HfFe₂BaO₆ (space group P4/mmm)
functional: DFT-PBE
atomic volume: 11.1 A^3/atom

SnGeBi₄Te₈, atomically thin sheet
functional: DFT-r2SCAN
lattice constant a: 4.363 Å
b-axis length: 7.561 Å
mean distance to the closest neighbouring atom: 3.029 Å
thickness between the outermost atoms: 11.49 Å

AlGa₂InO₆ (space group R3), uniaxial [0001] strain of -3%
functional: DFT-PBEsol
remark: doubtful
directional harmonic mean hole mass ⟨1/mh*⟩⁻¹: 1.724 m0

W₃S₄Se₂, atomically thin sheet, ε_biax = +1.5% in plane
functional: DFT-PBEsol
remark: doubtful
CBM depth below vacuum: 3.69 eV

Re₃TiS₄Te₄ (space group R3m)
functional: DFT (LDA)
near-Fermi-level density of states (DOS, window half-width ≈ 0.4 eV): 0.492 states/eV per atom

Mo₂SeS₃, atomically thin sheet, ε = +1.6% along the shortest lattice translation, zero transverse strain
functional: DFT-PBEsol
ΔE vs. the undeformed cell: 2.749 meV atom⁻¹
2D uniaxial stress σ (positive in tension): 2.027 N/m

Pb₂LaNaO₆ (space group Amm2)
functional: SevenNet-0 (machine-learned potential)
remark: without LO-TO splitting
highest phonon wavenumber at q = 0 (without LO–TO splitting): 586 cm^-1

NiPtGeSi (space group Pm), under biaxial strain of +2% in the (100) plane
functional: DFT-PBEsol
lattice constant a: 5.328 Å
b-axis length: 3.564 Å
unit-cell parameter c: 6.031 Å
density ρ: 10.28 g cm⁻³
mean distance to the closest neighbouring atom: 2.366 Å
minimum first-shell distance around Ge: 2.392 Å

In₆P₅As (space group P3m1)
functional: PBEsol+D3
atomic volume: 25.3 A^3/atom

Ti₃GeO₈ (space group Cmmm)
functional: DFT-PBE
atomic volume: 10.5 A^3/atom

BP (boron phosphide) (space group P6̄m2)
functional: SevenNet-l3i5 (machine-learned potential)
remark: doubtful: it relaxed to a cell whose proportions differ from the given one's by over 8%
atomic volume: 10.9 A^3/atom
lab value: BP (F-43m): volume = 11.68 Å³/atom (diffraction)

WTiO4 (space group Imm2), +1.2% biaxial strain in the (001) plane
functional: DFT-PBEsol
atomic volume: 16.0 A^3/atom

SnSi₄Ge₅ (space group R3m), under biaxial strain of -0.75% in the (0001) plane
functional: MACE-MPA-0 (machine-learned potential)
atomic volume: 22.9 A^3/atom

K2SnGeBr6 (space group Pm)
functional: HSE06@PBE
computed minimum direct band gap: 3.488 eV

ThGeO₄ (thorium germanate) (space group I4₁/a), under biaxial strain of -1.5% in the (001) plane
functional: DFT-r2SCAN
atomic volume: 12.6 A^3/atom
lab value: unstrained ThGeO4 (I41/amd): volume = 14.24 Å³/atom (diffraction)

GeSiO₄ (space group Cmmm), uniaxial [100] strain of -2%
functional: rigid-ion Morse (force field)
atomic volume: 8.8 A^3/atom